[DFT (r2SCAN)] BeCd4Se2Te3 in Cm, -2% axial strain in the [001] direction: a = 22.87 Å, cell length b = 4.405 Å, lattice parameter c = 6.108 Å, volumetric mass density = 5.592 g/cm³, mean nearest-neighbour (NN) spacing = 2.571 Å, shortest Cd–neighbor distance in the first coordination shell = 2.661 Å
[DFT (PBE)] CuPt-ordered Ga2PAs, R3m ordering, 50% unlike pairs: a = 3.992 Å, lattice parameter c = 38.78 Å, volumetric mass density = 4.567 g/cm³, mean nearest-neighbour (NN) spacing = 2.411 Å
[DFT (PBE)] ZnSiN2 in P-6m2: a = 3.351 Å, lattice parameter c = 4.257 Å, volumetric mass density = 4.873 g/cm³, mean nearest-neighbour (NN) spacing = 1.935 Å
[DFT (PBE)] Zr2CoAg in Amm2: a = 4.241 Å, cell length b = 3.326 Å, lattice parameter c = 10.55 Å, volumetric mass density = 7.795 g/cm³, mean nearest-neighbour (NN) spacing = 2.652 Å, shortest Ag–neighbor distance in the first coordination shell = 2.803 Å
[PBE+D3(BJ)] TaPt4S10 in C2/m, -2% isotropic strain within the (100) plane: a = 21.26 Å, cell length b = 3.469 Å, lattice parameter c = 7.764 Å, volumetric mass density = 7.961 g/cm³, mean nearest-neighbour (NN) spacing = 2.392 Å, shortest S–neighbor distance in the first coordination shell = 2.372 Å
[DFT (PBEsol)] CsMnCl3 in R-3m, -1.5% axial strain in the [1-100] direction (remark: not the ground state): a = 7.131 Å, lattice parameter c = 27.02 Å, volumetric mass density = 3.659 g/cm³, mean nearest-neighbour (NN) spacing = 2.708 Å, shortest Mn–neighbor distance in the first coordination shell = 2.479 Å, first-shell Mn bond distance (max.) = 2.523 Å; vs measured: unstrained CsMnCl3 (CsMnCl3 I (rhombohedral, 9-layer), R-3m): density 3.49 g/cm³ (X-ray density); unstrained CsMnCl3 (R-3m): a = 7.29, c = 27.317 Å (diffraction)
[DFT (PBE)] SnSiO4 in F222, -1% isotropic strain within the (001) plane: a = 5.128 Å, cell length b = 10.06 Å, lattice parameter c = 16.44 Å, volumetric mass density = 3.301 g/cm³, mean nearest-neighbour (NN) spacing = 1.735 Å, shortest O–neighbor distance in the first coordination shell = 1.623 Å
[DFT (PBE)] La2Sb in I4/mmm, -1% biaxial strain in the (001) plane: a = 4.607 Å, lattice parameter c = 18.35 Å, volumetric mass density = 6.816 g/cm³, mean nearest-neighbour (NN) spacing = 3.318 Å, shortest Sb–neighbor distance in the first coordination shell = 3.349 Å, first-shell Sb bond distance (max.) = 3.417 Å; vs measured: unstrained La2Sb (I4/mmm): a = 4.629, c = 18.098 Å (diffraction), density 6.87 g/cm³ (298 K, X-ray density)
[DFT (PBEsol)] Sn2Pb3Si3 in P3m1, at p = 2 GPa: a = 4.295 Å, lattice parameter c = 14.61 Å, volumetric mass density = 6.715 g/cm³, mean nearest-neighbour (NN) spacing = 2.639 Å, mean distance d_avg of the 4 nearest atoms from the Pb site = 2.730 Å
[DFT (PBE)] BiSbTe3, atomically thin sheet: a = 4.359 Å, cell length b = 7.566 Å, mean nearest-neighbour (NN) spacing = 3.041 Å, vertical height h between the lowest and highest atoms = 7.500 Å
[PBE+D3(BJ)] VSSe in P-6m2, spins ferromagnetic: a = 3.216 Å, lattice parameter c = 11.90 Å, volumetric mass density = 5.049 g/cm³, mean nearest-neighbour (NN) spacing = 2.413 Å
[DFT (r2SCAN)] Cu2SnS3 in Cc: a = 6.641 Å, cell length b = 11.50 Å, lattice parameter c = 6.663 Å, volumetric mass density = 4.741 g/cm³, mean nearest-neighbour (NN) spacing = 2.313 Å, β (conventional cell) = 109.7 degrees; vs measured: a = 6.66, b = 11.54, c = 6.66 Å (powder, XRD, on the paper's own axes), density 4.708 g/cm³ (monoclinic, X-ray density)
[DFT (PBEsol)] L10 PtMn, +0.5% isotropic strain within the (110) plane (remark: not the ground state): a = 2.864 Å, lattice parameter c = 3.538 Å, volumetric mass density = 14.30 g/cm³, mean nearest-neighbour (NN) spacing = 2.681 Å, shortest Mn–neighbor distance in the first coordination shell = 2.681 Å, first-shell Mn bond distance (max.) = 2.864 Å; vs measured: unstrained PtMn (β1, primitive tetragonal, P4/mmm): a = 2.827 Å (50 at.% Pt, c/a = 1.298, X-ray diffraction)
[DFT (PBEsol)] GeSi9 in Cm, at p = 1.5 GPa: a = 12.74 Å, cell length b = 3.848 Å, lattice parameter c = 9.407 Å, volumetric mass density = 2.694 g/cm³, mean nearest-neighbour (NN) spacing = 2.346 Å, shortest Si–neighbor distance in the first coordination shell = 2.339 Å
[DFT (PBE)] FePtNi6 in Pmm2, -1% isotropic strain within the (001) plane: a = 4.098 Å, cell length b = 5.066 Å, lattice parameter c = 4.454 Å, volumetric mass density = 10.83 g/cm³, mean nearest-neighbour (NN) spacing = 2.497 Å, shortest Pt–neighbor distance in the first coordination shell = 2.533 Å
[DFT (PBEsol)] CrMoB8 in C2/m, +3% isotropic strain within the (010) plane: a = 7.647 Å, cell length b = 2.854 Å, lattice parameter c = 7.622 Å, volumetric mass density = 4.731 g/cm³, mean nearest-neighbour (NN) spacing = 1.877 Å, shortest Mo–neighbor distance in the first coordination shell = 2.224 Å
[DFT (PBE)] TbNdNi2Cd8 in Cmmm: a = 12.83 Å, cell length b = 19.72 Å, lattice parameter c = 4.114 Å
[rev-vdW-DF2] Sn3GeO4 in Cm: a = 5.048 Å, cell length b = 4.605 Å, lattice parameter c = 23.77 Å, volumetric mass density = 5.923 g/cm³, mean nearest-neighbour (NN) spacing = 2.107 Å, β (conventional cell) = 90.94 degrees
[PBE+U] LiVMo2O8 in C2/c: a = 9.396 Å, cell length b = 11.59 Å, lattice parameter c = 4.946 Å, β (conventional cell) = 90.40 degrees
[DFT (PBEsol)] GeSi4C in P3m1: a = 3.611 Å, lattice parameter c = 9.055 Å, volumetric mass density = 3.199 g/cm³, mean nearest-neighbour (NN) spacing = 2.135 Å, shortest Si–neighbor distance in the first coordination shell = 1.903 Å, first-shell Si bond distance (max.) = 2.377 Å
[DFT (r2SCAN)] beta-tin-type InSb: a = 5.853 Å, lattice parameter c = 3.221 Å, volumetric mass density = 7.121 g/cm³, mean nearest-neighbour (NN) spacing = 3.035 Å, shortest Sb–neighbor distance in the first coordination shell = 3.035 Å, first-shell Sb bond distance (max.) = 3.221 Å; vs measured: InSb (cubic, F-43m): density 5.775 g/cm³ (300 K)
[DFT (PBEsol)] GeSi2O6 in C2, -1.2% biaxial strain in the (001) plane: a = 8.555 Å, cell length b = 4.860 Å, lattice parameter c = 5.526 Å, volumetric mass density = 3.250 g/cm³, mean nearest-neighbour (NN) spacing = 1.635 Å, shortest Ge–neighbor distance in the first coordination shell = 1.738 Å
[DFT (PBEsol)] SnGeSiN4 in Cm, +1% isotropic strain within the (001) plane: a = 10.30 Å, cell length b = 5.998 Å, lattice parameter c = 5.909 Å, volumetric mass density = 6.153 g/cm³, mean nearest-neighbour (NN) spacing = 1.913 Å, shortest N–neighbor distance in the first coordination shell = 1.777 Å
[DFT (PBEsol)] CsGeI3 in R3m, +1% biaxial strain in the (11-20) plane: a = 8.318 Å, lattice parameter c = 10.61 Å, volumetric mass density = 4.633 g/cm³, mean nearest-neighbour (NN) spacing = 3.032 Å, shortest I–neighbor distance in the first coordination shell = 2.761 Å, first-shell I bond distance (max.) = 2.766 Å; vs measured: unstrained CsGeI3 (R3m): a = 8.358, c = 10.61 Å (293 K, diffraction)
[DFT (PBE)] DyFe6Si6 in P6/mmm: a = 4.929 Å, lattice parameter c = 7.823 Å
[DFT (PBE)] LaYO3 in P3m1, +2.4% uniaxial strain along [1-100]: a = 3.863 Å, lattice parameter c = 6.046 Å, volumetric mass density = 5.997 g/cm³, mean nearest-neighbour (NN) spacing = 2.328 Å, shortest La–neighbor distance in the first coordination shell = 2.349 Å, first-shell La bond distance (max.) = 2.667 Å
[PBE+U] Sr2GdAu2 in Pnnm: a = 8.504 Å, cell length b = 8.538 Å, lattice parameter c = 8.378 Å
[DFT (PBEsol)] MgZnSe2 in R3m, at p = 4.5 GPa: a = 3.985 Å, lattice parameter c = 19.70 Å, volumetric mass density = 4.553 g/cm³, mean nearest-neighbour (NN) spacing = 2.419 Å
[DFT (r2SCAN)] ZrTiSn2S8 in C2/m, -3.6% biaxial strain in the (001) plane: a = 12.05 Å, cell length b = 7.071 Å, lattice parameter c = 7.179 Å, volumetric mass density = 4.044 g/cm³, mean nearest-neighbour (NN) spacing = 2.478 Å, shortest Sn–neighbor distance in the first coordination shell = 2.506 Å
[rev-vdW-DF2] W4SeTe7 in P3m1, -2% uniaxial strain along [1-100]: a = 3.456 Å, lattice parameter c = 28.09 Å, volumetric mass density = 9.643 g/cm³, mean nearest-neighbour (NN) spacing = 2.693 Å, shortest Te–neighbor distance in the first coordination shell = 2.718 Å, first-shell Te bond distance (max.) = 2.739 Å
[DFT (PBEsol)] Ge2Si3 in Cm, -1% isotropic strain within the (010) plane: a = 12.85 Å, cell length b = 3.936 Å, lattice parameter c = 9.487 Å, volumetric mass density = 3.655 g/cm³, mean nearest-neighbour (NN) spacing = 2.360 Å, shortest Si–neighbor distance in the first coordination shell = 2.332 Å
[PBE+U] BiNi7O12 in Cm: a = 10.31 Å, cell length b = 7.329 Å, lattice parameter c = 7.323 Å, β (conventional cell) = 134.5 degrees